- alpha-cristobalite-like carbon dioxide(001) surface, 4.2 Å thin film: DFT-r2SCAN conduction band minimum below the vacuum level 3.47 eV
- YInScAlN4(010) surface (Cm, No. 8), 8.8 Å thin film: DFT (LDA) conduction band minimum below the vacuum level 3.21 eV
- boron thiophosphate(100) surface (I-4, No. 82), 10.6 Å thin film: DFT (LDA) conduction band minimum below the vacuum level 3.23 eV
- indium arsenide, (110)-oriented slab, thickness of about 9 Å, with substitution of the outermost As by Sb: PBE+D3(BJ) conduction band minimum below the vacuum level 3.79 eV
- GeSi2C2Sn (Cm), (010) surface, 6.9 Å film: vdW-DF-C09 conduction band minimum below the vacuum level 4.54 eV
- RbInS2(110) surface (I-42d, No. 122), 10.4 Å thin film: vdW-DF-C09 conduction band minimum below the vacuum level 2.84 eV
- CaAsTe3 (R-3), sheet, 3 layers: optB88-vdW conduction band minimum below the vacuum level 5.07 eV
- r-BN (R3m), sheet, 1 layer: rev-vdW-DF2 conduction band minimum below the vacuum level 1.68 eV [measured: BN (cubic, F-43m): electron affinity = -0.3 eV]
- AlVC2(11-20) surface (P3m1, No. 156), 8.5 Å thin film: rev-vdW-DF2 conduction band minimum below the vacuum level 4.34 eV
- PtS2, neutral Pt vacancy in a sheet, 36-atom cell: revPBE conduction band minimum below the vacuum level 5.60 eV
- Ga3P2As(010) surface (Cm, No. 8), 11.7 Å thin film: DFT-PBEsol conduction band minimum below the vacuum level 4.21 eV
- MgTiNi2Bi2(11-20) surface (R3m, No. 160), 8.6 Å thin film: DFT-PBE conduction band minimum below the vacuum level 3.71 eV
- zinc-blende CdS (F-43m), (110) surface, 4.2 Å film: DFT-PBEsol conduction band minimum below the vacuum level 3.87 eV [measured: CdS (P63mc): electron affinity = 4.5 eV]
- ordered Cd0.5Zn0.5Te(11-20) surface (P3m1, No. 156), 4.4 Å thin film: DFT-r2SCAN conduction band minimum below the vacuum level 2.98 eV
- gallium nitride(10-10) surface, 8.3 Å thin film: DFT-PBE conduction band minimum below the vacuum level 4.01 eV [measured: electron affinity = 4.06 eV ((10-10) face, scanning tunnelling spectroscopy in vacuum)]
- titanium dioxide(001) surface (Pnma, No. 62), 18.0 Å thin film: optB88-vdW conduction band minimum below the vacuum level 3.94 eV [measured: TiO2 (phase not stated): electron affinity = 3.9 eV]
- ordered Ge0.25Si0.75(001) surface (P2/m, No. 10), H-terminated 13.4 Å slab: DFT-PBE conduction band minimum below the vacuum level 3.54 eV
- hexagonal molybdenum ditelluride, 2D form, thickness of 2 layers: rev-vdW-DF2 conduction band minimum below the vacuum level 4.07 eV [measured: MoTe2 (P63/mmc): electron affinity = 4.14 eV (film, 5.6 nm, UPS valence edge combined with the Tauc gap)]
- ordered Sn0.5Si0.5O2(100) surface (Pmn21, No. 31), 7.4 Å thin film: HSE06@PBE conduction band minimum below the vacuum level 5.61 eV
- K2S3 (Cmc21), (100) surface, 3.6 Å film: revPBE conduction band minimum below the vacuum level 2.67 eV
- ferroelectric lithium niobate(11-20) surface (R3c, No. 161), 7.8 Å thin film: DFT-r2SCAN conduction band minimum below the vacuum level 4.08 eV [measured: LiNbO3 (R3c): electron affinity = 1.5 eV]
- cesium strontium bromide(100) surface (Pnma, No. 62), 4.2 Å thin film: PBE+D4 conduction band minimum below the vacuum level 2.40 eV
- MoSSe (Cm), sheet, 1 layer: DFT (LDA) conduction band minimum below the vacuum level 4.15 eV
- Li2PbGeS4(100) surface (I-42m, No. 121), 9.7 Å thin film: DFT-PBEsol conduction band minimum below the vacuum level 4.25 eV
- ε-InSe (P-6m2), sheet, 2 layers: PBE+D3(BJ) conduction band minimum below the vacuum level 4.61 eV [measured: InSe (layered, R3m): electron affinity = 4.45 eV (few layers)]
- ordered CdS0.5Se0.5(110) surface (P4/mmm, No. 123), 13.8 Å thin film: r2SCAN+rVV10 conduction band minimum below the vacuum level 5.10 eV
- LaCu2InO4(010) surface (C2/m, No. 12), 7.3 Å thin film: DFT (LDA) conduction band minimum below the vacuum level 3.38 eV
- BeMgO2(11-20) surface (P3m1, No. 156), 9.1 Å thin film: HSE06@PBE conduction band minimum below the vacuum level 1.64 eV
- SiGe3H, 2D form: DFT (LDA) conduction band minimum below the vacuum level 4.19 eV
- YSc4N5(100) surface (C2/m, No. 12), 18.8 Å thin film: DFT-PBE conduction band minimum below the vacuum level 3.51 eV
- rutile-type zirconia(100) surface, 9.8 Å thin film: DFT-PBE conduction band minimum below the vacuum level 3.63 eV [measured: ZrO2 (phase not stated): electron affinity = 2.07 eV]
- TiS2 (P-3m1), sheet, 1 layer: optB88-vdW conduction band minimum below the vacuum level 5.80 eV